DFT results

rock salt Al0.75Sc0.25N with Y on 4.17% of the cation sites, stress-free, one quasi-random Al34Sc12Y2N48 cell / LDA (remark: not checked against measurements) / cell parameter a: 4.181 Å
CaGeO$_{3}$ (perovskite), stress-free Pnma crystal, a ≤ b ≤ c along the pseudocubic cell edges / GGA-PBEsol / lattice parameter along the a axis: 3.725 Å / length of lattice vector b: 3.734 Å / unit-cell edge length c: 3.734 Å / volume per f.u.: 51.94 Å3
polar o-HfO$_{2}$ with 18.8% of the cations replaced by Ga and 4.69% of the O sites left vacant as compensation, relaxed lattice parameters and positions (zero stress), one Hf$_{26}$Ga$_{6}$O$_{61}$ SQS, no configurational averaging / r²SCAN (remark: not checked against measurements) / cell parameter a: 5.224 Å / unit-cell dimension along the b axis: 5.002 Å / cell parameter c: 5.054 Å
wurtzite AlN containing 16.7 at.% yttrium relative to total cations, (0001)-oriented film at -1% biaxial strain, single Al$_{40}$Y$_{8}$N$_{48}$ special quasirandom structure / r²SCAN+rVV10 (remark: not checked against measurements) / cell parameter a: 3.192 Å / cell parameter c: 5.116 Å
Mg/Zr co-substituted wurtzite AlN with cation-site fractions of 16.7% Mg and 16.7% Zr, (0001)-oriented film at +3% biaxial strain, single Al$_{32}$Mg$_{8}$Zr$_{8}$N$_{48}$ special quasirandom structure / GGA-PBEsol (remark: not checked against measurements) / cell parameter a: 3.348 Å / cell parameter c: 4.828 Å
monoclinic HfO$_{2}$ / GGA-PBEsol / unit-cell edge length a: 5.075 Å / length of lattice vector b: 5.156 Å / cell parameter along the c axis: 5.243 Å / cell angle beta: 99.625 °; vs experiment: a = 5.116, b = 5.172, c = 5.295 Å (on the paper's own axes)
NaCl-type Al$_{0.75}$Sc$_{0.25}$N with Ga substituting 8.33% of the cations, relaxed lattice parameters and positions (zero stress), one Al$_{32}$Sc$_{12}$Ga$_{4}$N$_{48}$ SQS, no configurational averaging / r²SCAN+rVV10 / cell parameter a: 4.184 Å
zinc blende GaN with Yb on 25% of the cation sites, stress-free, one quasi-random Ga36Yb12N48 cell / r²SCAN (remark: not checked against measurements) / cell parameter a: 4.661 Å
wurtzite Al$_{0.75}$Sc$_{0.25}$N containing 16.7 at.% yttrium relative to total cations, (0001)-oriented film at 0% biaxial strain, single Al$_{28}$Sc$_{12}$Y$_{8}$N$_{48}$ special quasirandom structure / LDA (remark: not checked against measurements) / cell parameter a: 3.335 Å / cell parameter c: 4.969 Å
polar orthorhombic (Pca21) HfO2 with Ti on 12.5% of the cation sites, (111) film at -2% biaxial strain, one quasi-random Hf28Ti4O64 cell / r²SCAN+rVV10 (remark: not checked against measurements) / cell parameter a: 5.161 Å / unit-cell dimension along the b axis: 4.941 Å / cell parameter c: 4.981 Å
anatase TiO$_{2}$:Ga (2 Ga replacing Ti, 1 O vacancy, 12-formula-unit cell), most stable of the configurations tested, unstressed C2/m structure, axes as in ideal anatase with a ≤ b / GGA-PBEsol (remark: not checked against measurements) / lattice parameter along the a axis: 3.691 Å / length of lattice vector b: 3.814 Å / unit-cell edge length c: 9.816 Å / volume per f.u.: 34.54 Å3 / greatest deviation of any interaxial angle from 90°: 1.3 °
lanthanum-doped Al$_{0.75}$Sc$_{0.25}$N, hexagonal BN-like polymorph with planarity enforced, 16.7% cation-site doping, +2% biaxial strain relative to the wurtzite phase's (0001) plane, one Al$_{28}$Sc$_{12}$La$_{8}$N$_{48}$ SQS cell / r²SCAN+rVV10 (remark: not checked against measurements) / cell parameter a: 3.431 Å / cell parameter c: 4.749 Å
wurtzite-structure Al$_{0.75}$Sc$_{0.25}$N with 6.25% anion-site occupancy by oxygen and 2.08% charge-compensating metal-site vacancies, (0001)-oriented film at -1% biaxial strain, single Al$_{35}$Sc$_{12}$N$_{45}$O$_{3}$ special quasirandom structure / r²SCAN+rVV10 (remark: not checked against measurements) / cell parameter a: 3.189 Å / cell parameter c: 5.047 Å
Li$_{2}$IrIn (F$\bar{4}$3m) / GGA-PBEsol / unit-cell edge length a: 6.232 Å
zb-Al$_{0.67}$Sc$_{0.33}$N:In with In on 2.08% of cation sites, relaxed lattice parameters and positions (zero stress), one Al$_{31}$Sc$_{16}$InN$_{48}$ SQS, no configurational averaging / r²SCAN (remark: not checked against measurements) / cell parameter a: 4.550 Å
anatase TiO$_{2}$ co-doped with 1 Y and 1 V on Ti sites per 8 formula units, lowest-energy ordering found, mechanically free, monoclinic Cm, ideal anatase axes chosen so that a ≤ b / r²SCAN+rVV10 (remark: not checked against measurements; functionals give different space groups) / lattice parameter along the a axis: 3.695 Å / length of lattice vector b: 3.828 Å / unit-cell edge length c: 10.224 Å / volume per f.u.: 36.16 Å3
CaIn$_{2}$ (P6$_{3}$/mmc) / r²SCAN / unit-cell edge length a: 4.901 Å / cell parameter along the c axis: 7.801 Å; vs experiment: a = 4.9, c = 7.75 Å (CaIn2 type)
LaNi$_{2}$Ge$_{2}$ (I4/mmm) / r²SCAN / unit-cell edge length a: 4.181 Å / cell parameter along the c axis: 9.919 Å; vs experiment: a = 4.187, c = 9.918 Å (CeAl2Ga2 type)
V3B4 (Immm) / GGA-PBEsol / unit-cell edge length a: 2.9593 Å / length of lattice vector b: 3.0051 Å / cell parameter along the c axis: 13.1191 Å; vs experiment: a = 2.982, b = 3.06, c = 13.225 Å (295 K, diffraction, on the paper's own axes)
fcc Cs / r²SCAN / unit-cell edge length a: 7.923 Å
layered hexagonal (held flat) AlN with Zn on 2.08% of the cation sites and O on 2.08% of the anion sites, stress-free, one quasi-random Al47ZnN47O cell / LDA (remark: not checked against measurements) / cell parameter a: 3.278 Å / cell parameter c: 4.111 Å
boron-doped Al$_{0.75}$Sc$_{0.25}$N, hexagonal BN-like polymorph with planarity enforced, 8.33% cation-site doping, -3% biaxial strain relative to the wurtzite phase's (0001) plane, one Al$_{32}$Sc$_{12}$B$_{4}$N$_{48}$ SQS cell / r²SCAN (remark: not checked against measurements) / cell parameter a: 3.114 Å / cell parameter c: 4.827 Å
Mg/W co-substituted wurtzite AlN with cation-site fractions of 6.25% Mg and 2.08% W, relaxed lattice parameters and positions (zero stress), one Al$_{44}$Mg$_{3}$WN$_{48}$ SQS, no configurational averaging / HSE (remark: not checked against measurements) / cell parameter a: 3.131 Å / cell parameter c: 4.983 Å
polar orthorhombic (Pca21) Hf0.5Zr0.5O2 with In on 18.8% of the cation sites and compensating vacancies on 4.69% of the O sites, stress-free, one quasi-random Hf13Zr13In6O61 cell / GGA-PBEsol (remark: not checked against measurements; the polar phase is strongly distorted; a more distorted form of the stress-free polar phase is lower) / cell parameter a: 5.204 Å / unit-cell dimension along the b axis: 5.080 Å / cell parameter c: 5.090 Å
zb-GaN:Gd with Gd on 33.3% of cation sites, relaxed lattice parameters and positions (zero stress), one Ga$_{32}$Gd$_{16}$N$_{48}$ SQS, no configurational averaging / r²SCAN (remark: not checked against measurements) / cell parameter a: 4.769 Å
wurtzite AlN with Gd on 16.7% of the cation sites, (0001) film at +2% biaxial strain, one quasi-random Al40Gd8N48 cell / r²SCAN (remark: not checked against measurements) / cell parameter a: 3.297 Å / cell parameter c: 5.037 Å
AlN with dual cation substitution by Mg (16.7%) and Zr (16.7%) in the layered-hexagonal (h-BN-type) phase, layers held planar, relaxed lattice parameters and positions (zero stress), one Al$_{32}$Mg$_{8}$Zr$_{8}$N$_{48}$ SQS, no configurational averaging / r²SCAN (remark: not checked against measurements) / cell parameter a: 3.420 Å / cell parameter c: 4.311 Å
180° domain wall parallel to (21$\bar{3}$0) in Al$_{0.833}$B$_{0.167}$N (wurtzite, P6_3mc), IDB* inversion domain boundary, kinks every 2½ unit cells, wall step by motion of these kinks, one realization of random disorder on 216 sites / r²SCAN+rVV10 / lattice parameter a of a single domain: 3.022 Å / c-axis length of the single-domain crystal: 4.842 Å
Nb-substituted SrHfO$_{3}$ perovskite (2 Nb replacing Hf, 1 Sr vacancy, 8-f.u. cell), lowest-energy configuration found, zero stress, space group P1, pseudocubic axes with a ≤ b ≤ c / GGA-PBEsol (remark: not checked against measurements) / lattice parameter along the a axis: 4.034 Å / length of lattice vector b: 4.042 Å / unit-cell edge length c: 4.054 Å / volume per f.u.: 66.11 Å3 / mean interoctahedral B–X–B bond angle: 159.9 ° / greatest deviation of any interaxial angle from 90°: 0.2 °
perovskite SrTiO$_{3}$ with 1 Ga and 1 Ta both substituting for Ti per 4 formula units, lowest-energy config. found, stress = 0, SG P4/m, pseudocubic a ≤ b ≤ c / LDA (remark: not checked against measurements) / lattice parameter along the a axis: 3.855 Å / length of lattice vector b: 3.855 Å / unit-cell edge length c: 3.915 Å / volume per f.u.: 58.18 Å3 / mean interoctahedral B–X–B bond angle: 171.0 °
wurtzite AlN containing 33.3 at.% scandium relative to total cations, relaxed lattice parameters and positions (zero stress), one Al$_{32}$Sc$_{16}$N$_{48}$ SQS, no configurational averaging / r²SCAN+rVV10 / cell parameter a: 3.262 Å / cell parameter c: 4.996 Å
polar orthorhombic (Pca21) HfO2 with In on 6.25% of the cation sites and compensating vacancies on 1.56% of the O sites, (001) film at +2% biaxial strain, one quasi-random Hf30In2O63 cell / LDA (remark: not checked against measurements) / cell parameter a: 5.287 Å / unit-cell dimension along the b axis: 5.087 Å / cell parameter c: 4.952 Å